First-principles data

PBE+D3(BJ) predicts that In₂AlGaTe₄ [P3m1] has a cell volume per atom of 32.4 Å^3/atom.
PBE gives Li₄S₃O [P3m1] a cell volume per atom of 14.6 Å^3/atom.
PBEsol+D3 predicts that Al₃InO₆ [R3] has a cell volume per atom of 9.4 Å^3/atom.
In experiments on TiO2 (P21/c), the volume is 8.68 Å³/atom (diffraction). PBE predicts that baddeleyite titanium dioxide has a cell volume per atom of 10.0 Å^3/atom.
SevenNet-l3i5+D3(BJ) (machine-learned potential) gives ScGe₂TaO₈ [I-4] a cell volume per atom of 10.1 Å^3/atom.
PBEsol gives Ga₃As₂Sb [P3m1] a cell volume per atom of 24.6 Å^3/atom.
In experiments on BP (F-43m), the volume is 11.77 Å³/atom (diffraction). PBE gives boron phosphide [R-3m] a cell volume per atom of 11.8 Å^3/atom.
PBE gives Nb₂RuWO₈ [P-1] a cell volume per atom of 10.5 Å^3/atom.